Calculated properties

When the (111) fluorite cadmium fluoride surface (space group Fm-3m) (9.3 Å slab) is calculated with rVV10, the VBM depth below vacuum is 8.4 eV. Experiment gives CdF2 (Fm-3m) an ionisation energy of 11.7 eV (photoemission threshold, UPS). When the (110) chalcopyrite zinc tin phosphide surface (space group I-42d) (6.0 Å slab) is calculated with PBE0@PBE, the calculated band-gap energy is 1.3 eV. In the lab, bulk ZnSnP2 (chalcopyrite, I-42d) shows a band gap of 1.45 eV. We ran LDA on a (110)-cut slab of HgTe (mercury telluride) (~7 Å thick) and found that its VBM depth below vacuum is 5.3 eV. When the (001) rock-salt scandium monoselenide surface (10.9 Å slab) is calculated with PBE, the E_surf is 0.3 J m-2. We ran revPBE on the (100) FeCoNi surface (space group I4mm) (3.7 Å slab) and found that its work function is 3.7 eV. When the (11-20) surface of LiGaS2 (space group R3m) (5.4 Å film) is calculated with PBE, the VBM depth below vacuum is 6.1 eV. When Hf2ZrSi3N8 (space group P1) is calculated with PET-OMAD-S (machine-learned potential), the formation energy per atom is -1.3 eV/atom. We ran r2SCAN on the (111) surface plane of K2S (potassium sulfide) (space group Fm-3m) (8.5 Å slab) and found that its E_surf is 0.2 J m-2. When the (110) surface of CdO (space group F-43m) (10.8 Å film) is calculated with HSE06, the calculated direct gap Eg,dir is 1.497 eV. As measured, bulk CdO (cubic, Fm-3m) has a smallest direct gap of 2.27 eV. When the point defect Na_Ag (3-fold site) in Ag5Pb2O6 (space group P-31m) (site fraction 1/10) is calculated with rev-vdW-DF2 (remark: doubtful: it includes the strain energy of another functional's geometry), the ΔE_sub is -2.3 eV. We ran PET-OMAD-S (machine-learned potential) on the point defect Sn_Al (12-fold site) in La3Al11 (space group C2/m) (site fraction 1/22) and found that its ΔE_sub is -0.3 eV. We ran r2SCAN on the (010) surface of CdHg2Te3 (space group Imm2) (6.9 Å film) (remark: doubtful: it includes the strain energy of another functional's geometry) and found that its E_surf is 0.2 J m-2. We ran PBEsol on the (001) surface plane of LiNbO3 (lithium niobate) (space group C2/c) (14.7 Å slab) and found that its VBM depth below vacuum is 6.3 eV. We ran HSE06@PBE on the (10-10) 4H-silicon carbide surface (d_slab = 8.0 Å, hydrogen termination) and found that its VBM depth below vacuum is 5.6 eV. We ran PBEsol+D3(BJ) on a freestanding sheet of SnSSe (space group P6_3mc) (3L) and found that its calculated direct gap Eg,dir is 0.768 eV. When YBa2Cu3O7 (space group Pmmm) is calculated with PBE, the lattice constant a is 3.847 Å, the length of lattice vector b is 3.931 Å and the c lattice constant is 11.82 Å. In the lab, it shows a = 3.816, b = 3.882, c = 11.655 Å (diffraction, on the paper's own axes). We ran PBE+D3 on AuCuO4F2 (space group C2) and found that its hole effective mass mh* harmonically averaged over directions is 2.253 m_0. When GeSi2N4 (space group Pm) is calculated with PBEsol, the average distance from Ge to its 4 nearest neighbors is 1.825 Å. When the (110) surface of TiNb (space group I41/amd) (9.1 Å film) is calculated with MACE-MPA-0 (machine-learned potential), the E_surf is 1.7 J m-2. When a sheet of CdTeMoO6 (space group P-421m) (1 layer) is calculated with HSE06@PBE, the VBM depth below vacuum is 8.9 eV. We ran PBE on the point defect Al_i (q = 0) in GaAlNAs (space group P3m1) (relative to the pure elements, supercell of 36 atoms) and found that its ΔEf is -2.1 eV. We ran optB88-vdW on the (010) ordered Mg0.25Zn0.75O surface (space group Cm) (8.1 Å slab) (remark: doubtful: it includes the strain energy of another functional's geometry) and found that its E_surf is 1.3 J m-2. We ran PBE on Ba2SrHf2TiO9 (space group Cmmm) (remark: doubtful) and found that its hole effective mass mh* harmonically averaged over directions is 1.501 m_0. When phenacite-type germanium nitride is calculated with PBE0@PBE, the calculated band-gap energy is 4.2 eV.